DFT results

| crystal | space group | case | expt. | method | result |
|---|---|---|---|---|---|
| A15 Mo3Pt | No. 223 | - | - | r²SCAN | density 12.95 g/cm³; energy above competing phases 70 meV/atom; cohesive energy 5.75 eV/atom; states at Fermi level 0.94 per eV per atom |
| Fe8O9 | No. 2 | - | - | r2SCAN+U | volume 10.5 Å³ per atom |
| cadmium fluoride (CdF2) | No. 136 | - | CdF2 (Fm-3m): volume = 13.03 Å³/atom (diffraction) | r²SCAN | volume 15.3 Å³ per atom |
| MgSnO3 | R3c | - | - | HSE06 | formation energy -2.13 eV per atom |
| Ag2Ga2Te3Se | C2 | - | - | HSE06+D3 | formation energy -0.35 eV per atom |
| Y3GaO | No. 63 | - | - | r²SCAN | bulk modulus 85 GPa |
| ZrTiC | No. 59 | - | - | r²SCAN | formation energy -0.64 eV per atom |
| Fe6Ge2B | No. 189 | - | - | r²SCAN | bulk modulus 180 GPa |
| Mn2Ga3 | I4/mmm | double counting: fixed, bands: pbesol, kelvin: 600 | - | PBEsol+DMFT at 600 K with a fixed double counting, paramagnetic | paramagnet's gap by DMFT 0.0 eV; paramagnet's largest lasting local moment along one axis by DMFT 2.90 μB; largest instantaneous local moment along one axis by DMFT 3.22 μB |
| Ba6ZrO8 | No. 225 | (111) slab | - | r²SCAN | surface energy 0.67 J/m² |
| Zn3MnFe8O16 | No. 115 | double counting: following, bands: pbesol, kelvin: 600 | - | PBEsol+DMFT at 600 K with no U on the anions | magnetic ions' share of the states at the poorer edge of the gap by DMFT, taken as 0 if there is no gap or a wide band sets it 0.00 % |
| Sb4SiSe8 | No. 216 | - | - | r2SCAN+rVV10 | shear modulus 6 GPa; Young's modulus 18 GPa |